First-principles data

Crystal & Symmetry & Case & Method & Remark & Result & measured \\
\hline
VAgI$_3$ & R$\bar{3}$ & - & r2SCAN+U+rVV10 & - & barrier height for layer gliding 1.49 meV/Å² & - \\
CsCl-type MnV & - & - & r2SCAN meta-GGA & - & V/N 13.2 Å3/atom & volume 12.19 Å³/atom (diffraction) \\
hexagonal Dy2PbN & P63/mmc, hexagonal & - & r2SCAN meta-GGA & - & mass density 10.77 g/cm3; energy relative to competing phases 43 meV/atom; total density of states (TDOS) at E$_F$ 0.27 per eV per atom & - \\
Ge2OsSi21O48 & P1 & - & HSE06 hybrid DFT & - & calculated E$_{gap}$ 2.91 eV & - \\
ScLa$_3$O$_6$ & R$\bar{3}$ & - & HSE06 hybrid DFT & - & V/N 16.4 Å3/atom & - \\
ZrReSi & P-62m & - & r2SCAN meta-GGA & - & calculated E$_{gap}$ 0.00 eV & - \\
Al$_3$BN$_4$ & P1 & no spin & r2SCAN meta-GGA & - & V/N 9.7 Å3/atom & - \\
ZrTaSi & Pnma & - & r2SCAN meta-GGA & +1.06 eV on another face & E$_{ads}$(H) − E$_{ads}$(OH) (r²SCAN) 1.34 eV & - \\
β-NaFeO2-type magnesium silicon nitride & - & (010) surface plane, slab: large & the study of adsorption in HSE06 (starting from r2SCAN+rVV10's structures) & - & HSE06 adsorption energy of CO -0.98 eV & - \\
alpha-dipotassium tetrabromozincate & - & - & r2SCAN meta-GGA & - & net magnetization 0.00 μ_B/atom & - \\
Ta$_2$SrBa$_3$O$_9$ & P6$_3$/m & - & r2SCAN meta-GGA & - & net magnetization 0.00 μ_B/atom & - \\
InAu$_5$Sr & I$\bar{4}$m2 & - & r2SCAN+rVV10 & - & shear modulus 23 GPa; tensile modulus 65 GPa & - \\